Formula	Symmetry	Case	Theory	Remark	Result	measured
SrScGa	P4/nmm	on the lattice of SrScSn	DFT (PBEsol)	-	resistivity times mean free path, ρλ (along c) 60.91 10⁻¹⁶ Ω m²	-
Sr₂CuN₂	I4/mmm	-	DFT (PBEsol)	-	density of states within about 0.2 eV of the Fermi level 0.738 states/eV per atom; shear modulus (Hill average) 37.27 GPa; Young's modulus (Hill average) 96.22 GPa; elastic constant C11 123.0 GPa; elastic constant C12 51.52 GPa; elastic constant C13 41.44 GPa	-
CuGa3P2S2	P-4m2	-	AM05	without LO-TO splitting	top optical phonon 382 cm⁻¹	-
AuAsO4	I-4	-	PET-MAD-S 1.6 (machine-learned potential)	-	bulk modulus 58 GPa	-
PbCrF₆	R3̄	-	SevenNet-0 (machine-learned potential)	doubtful: it relaxed to a cell whose proportions differ from the given one's by over 8%	volume 18.0 Å³ per atom	-
RuCu	P4/nmm	-	HSE06 hybrid DFT	-	calculated band gap 0.00 eV	-
CsTlGeCl₅Br	Imm2	-	SevenNet-0 (machine-learned potential)	without LO-TO splitting	top optical phonon 301 cm⁻¹	-
AuAlS₂	R3̄m	-	AM05	-	volume 19.3 Å³ per atom	-
ZnHg₃Te₄	R3m	on the lattice of ZnCd3Te4	SevenNet-0 (machine-learned potential)	-	lowest optical phonon at the zone centre (negative if imaginary) 17.10 cm⁻¹	-
vacancy-ordered double perovskite Cs₂TeI₆	-	-	HSE06 hybrid DFT	-	calculated band gap 2.07 eV	optical gap = 1.52 eV (optical)
MgRh₅	P6̄2m	on the lattice of MgCu5	DFT (PBEsol)	-	resistivity times mean free path, ρλ (along c) 11.37 10⁻¹⁶ Ω m²	-
Ba₂CaH₆	Fm3̄m	-	optB88-vdW	-	bulk modulus 28 GPa	-
BePbSn₂Te₄	P2/m	-	DFT (PBEsol)	-	energy of formation -0.12 eV per atom	-
Sc₆AlGaSi₄	C2/m	-0.8% biaxial strain in the (001) plane	r2SCAN meta-GGA	-	lattice constant a 5.554 Å; lattice constant b 14.21 Å; lattice constant c 5.609 Å; density 3.596 g/cm³; mean distance to the nearest neighbour 2.716 Å; shortest distance from Al to its first shell of neighbours 2.680 Å	-
TiCrNiAl	F4̄3m	+2.4% uniaxial strain along [001]	LAK	-	largest spin moment on one atom 3.737 μB	-
3R-MoS2	R3m	-2% uniaxial strain along [1-100]	HSE06+D3	-	calculated smallest direct gap 2.387 eV; energy relative to the unstrained cell 5.425 meV/atom; uniaxial stress, positive in tension -4.818 GPa	-
delafossite CuAlO2	R-3m	-0.8% uniaxial strain along [11-20]	r2SCAN meta-GGA	-	static permittivity 9.1	unstrained CuAlO2 (R-3m): static permittivity = 5.5 (single crystal, along c, polarized infrared reflectance)
Pb₂ZnSSe₂	P3m1	-	PET-MAD-S 1.6 (machine-learned potential)	without LO-TO splitting	top optical phonon 287 cm⁻¹	-
V6AlZn	Amm2	on the lattice of V6AlSn	r2SCAN+rVV10	-	density of states within about 0.2 eV of the Fermi level 0.951 states/eV per atom	-
2H-BaNiO₃	P6₃/mmc	-	vdW-DF-C09	-	volume 12.9 Å³ per atom	volume = 13.20 Å³/atom (diffraction)
Ca₂CoPtN	P4/mmm	-	mBEEF	-	volume 17.6 Å³ per atom	-
PdCu₄Sb	F4̄3m	+2.25% shear strain between [001] and [110]	r2SCAN meta-GGA	without LO-TO splitting	top optical phonon 327 cm⁻¹	-
ZnHgO₂	C2/c	-	AM05	-	volume 12.8 Å³ per atom	-
In₂Ga₂N₃As	P3m1	-	r2SCAN meta-GGA	-	energy of formation -0.18 eV per atom	-
Cs₃KH₄O₄	P1	-	HSE06+BSE	-	refractive index at 589 nm with excitons 1.784	-
CaPb₂Br₆	R3̄m	-	HSE06 hybrid DFT	-	calculated band gap 3.52 eV	-
Ti2W2CN	I-4m2	-	DFT (PBEsol)	doubtful	resistivity from phonons at 300 K (in the basal plane) 101.7 μΩ cm; resistivity from phonons at 300 K (along c) 183.9 μΩ cm; electron-phonon coupling constant λ 1.011; electrons' mean free path at 300 K 1.425 nm	-
K2AgRhH6	P-3m1	on the lattice of Rb2AgRhH6	HSE06 hybrid DFT	-	calculated smallest direct gap 3.284 eV	-
HfNb₂TaC₄	Pmm2	-	OFR2	-	density of states within about 0.2 eV of the Fermi level 0.328 states/eV per atom	-
Mg₂SiO₄	P3̄m1	+3.6% uniaxial strain along [11-20]	r2SCAN meta-GGA	-	lattice constant c 4.759 Å; density 3.144 g/cm³; mean distance to the nearest neighbour 1.766 Å; shortest distance from O to its first shell of neighbours 1.616 Å; longest distance from O to its first shell of neighbours 1.657 Å; mean transverse strain -0.851 %	unstrained Mg2SiO4 (forsterite, Pnma): density = 3.2 g/cm³
HfTaN₂	I4₁/amd	-	SOGGA	-	energy of formation -1.54 eV per atom	-
Sc2HfAu2	P-3m1	-	TM	-	volume 21.5 Å³ per atom	-